Calculated properties

When TaHfSe4 [P-6m2] is calculated with rev-vdW-DF2 (remark: without LO-TO splitting), the maximum zone-center phonon frequency (no LO-TO splitting) is 245 1/cm. When Ge4SSeTe2 [No. 12] is calculated with MACE-MPA-0 (machine-learned potential) (remark: without LO-TO splitting), the maximum zone-center phonon frequency (no LO-TO splitting) is 172 1/cm. We ran RPBE+D3 on Al2AsSb [No. 115] (in the unit cell of Ga2AsSb) (remark: without LO-TO splitting) and found that its maximum zone-center phonon frequency (no LO-TO splitting) is 356 1/cm. When InAlO3 [No. 161] is calculated with SevenNet-0 (machine-learned potential) (remark: without LO-TO splitting), the maximum zone-center phonon frequency (no LO-TO splitting) is 649 1/cm. We ran PBE on PdTe2 (palladium ditelluride) [No. 205] (at 2 gigapascals) (remark: without LO-TO splitting) and found that its maximum zone-center phonon frequency (no LO-TO splitting) is 163 1/cm. We ran SevenNet-0 (machine-learned potential) on Sr2HfTiO6 [No. 38] (remark: without LO-TO splitting) and found that its maximum zone-center phonon frequency (no LO-TO splitting) is 745 1/cm. When Zr2CN [No. 123] ([001] axis strained uniaxially by +1.5%) is calculated with MACE-MPA-0 (machine-learned potential) (remark: without LO-TO splitting), the maximum zone-center phonon frequency (no LO-TO splitting) is 406 1/cm. When tetragonal platinum(II) sulfide is calculated with PBEsol (remark: without LO-TO splitting), the maximum zone-center phonon frequency (no LO-TO splitting) is 476 1/cm. We ran MACE-MPA-0 (machine-learned potential) on TiYAl2O6 [P4/mmm] (remark: without LO-TO splitting) and found that its maximum zone-center phonon frequency (no LO-TO splitting) is 854 1/cm. We ran PBE on a sheet of ZrS2 (+1.5% uniaxial strain along a shortest lattice vector) (remark: without LO-TO splitting) and found that its maximum zone-center phonon frequency (no LO-TO splitting) is 329 1/cm. When CdCl2-type nickel chloride (at 1.5 gigapascals) is calculated with PET-OMat-S+D3(BJ) (machine-learned potential) (remark: without LO-TO splitting), the maximum zone-center phonon frequency (no LO-TO splitting) is 270 1/cm. In experiments on AlAs (zinc blende, F-43m), the highest zone-centre phonon is 363 cm⁻¹ (Raman). We ran PET-OMAD-S (machine-learned potential) on wurtzite AlAs [P63mc] (remark: without LO-TO splitting) and found that its maximum zone-center phonon frequency (no LO-TO splitting) is 355 1/cm.